| formula | symmetry | case | method | remark | formation energy from the elements [eV per atom] | experiment |
|---|---|---|---|---|---|---|
| TiSnSe4 | Imma | - | PBE | - | -0.69 | - |
| Al6C3O2 | R-3m | - | MACE-MPA-0 (machine-learned potential) | - | -0.76 | - |
| monoclinic ordered In0.25Sc0.75N | C2/m | - | PBEsol | - | -1.50 | - |
| monoclinic GaInSb3Y | C2/m | - | PBE | - | -0.25 | - |
| tetragonal Co2GdGeSn | I4mm | - | PBE | - | -0.43 | - |
| HfTiO4 | P4/nbm | started as P4/nbm | PBEsol | - | -3.38 | HfTiO4 (orthorhombic alpha-PbO2 type, disordered, Pbcn): formation enthalpy = -2034 kJ/mol (powder, 298 K, oxide-melt solution calorimetry with tabulated oxide enthalpies) |
| orthorhombic CaNSbZn2 | Pmmm | - | PET-OMAD-S (machine-learned potential) | - | -0.30 | - |
| trigonal Cd4S3Se3Zn2 | P-3m1 | - | MACE-MPA-0 (machine-learned potential) | - | -0.45 | - |
| tetragonal MoO6Re | P4/nmm | - | WC | doubtful: it includes the strain energy of another functional's geometry | -1.84 | - |
| orthorhombic BN3ScY | Imm2 | - | r2SCAN | doubtful: it includes the strain energy of another functional's geometry | -0.97 | - |
| monoclinic ordered Ba0.5Ca0.5HfO3 | Pm | - | r2SCAN | doubtful: it includes the strain energy of another functional's geometry | -3.65 | - |
| W3NbS4Se4 | P3m1 | - | PBE+D3(BJ) | - | -0.80 | - |